| crystal | symmetry | system | observed | method | remark | result |
|---|---|---|---|---|---|---|
| (0001) trigonal tellurium surface | #152 | d_slab = 11.9 Å | Te (P3121): work function 4.95 eV | PBE+SOC | doubtful | workfunction 5.2 eV |
| Al₁₂Sb₃PAs₈ | #8 | - | - | PBE | - | average bond length from P to its 4 closest atoms 2.429 Å; average bond length from Sb to its 4 closest atoms 2.652 Å |
| SnPbSi2Ge4 | I-4 | - | - | GFN1-xTB (tight binding) | - | mean atomic volume 26 Å³ per atom |
| (112̄0) In₂GaSb₃ surface | #156 | d_slab = 4.5 Å | - | PBEsol | - | ⟨dNN⟩ 2.701 Å; slab thickness between the outermost nuclei 3.043 Å; minimum interatomic distance 2.608 Å |
| (112̄0) Mg₂PCl surface | #187 | d_slab = 6.7 Å | - | HSE06@PBE | - | calculated smallest valence-to-conduction band gap at the same k-point 2.554 eV |
| MoIrO₄ | #14 | - | - | PET-OMat-S (machine-learned potential) | - | isotropic shear modulus μ (Hill approximation) 85.42 GPa; VRH Young's modulus 227.1 GPa; frequency of the highest optical mode at Γ in the computed cell 659.7 cm-1; Poisson's ratio (Voigt–Reuss–Hill average) 0.329; longitudinal sound velocity vl (polycrystalline) 6.271 km s⁻¹; S-wave velocity of the polycrystalline material 3.165 km s⁻¹ |
| Cd₃HgS₄ | #215 | - | - | PBEsol | - | bulk modulus K 61 GPa |
| (112̄0) WC-type tantalum nitride surface | - | d_slab = 10.2 Å | TaN (phase not stated): work function 4.3 eV (film, approximate, gate metal) | PBEsol | - | workfunction 4.5 eV |
| (110) RuIr surface | #123 | d_slab = 5.7 Å | - | PBEsol | - | γ_surf 3.6 J/m² |
| Ta3CN2 | Amm2 | (010) surface, 9.0 Å film | - | r2SCAN | - | workfunction 4.6 eV |
| ScSnGeSbSe₅ | #156 | - | - | rVV10 | - | mean atomic volume 26 Å³ per atom |
| Si₃Ge₂Sn | #156 | - | - | SevenNet-0 (machine-learned potential) | - | E_form 0.1 eV/atom |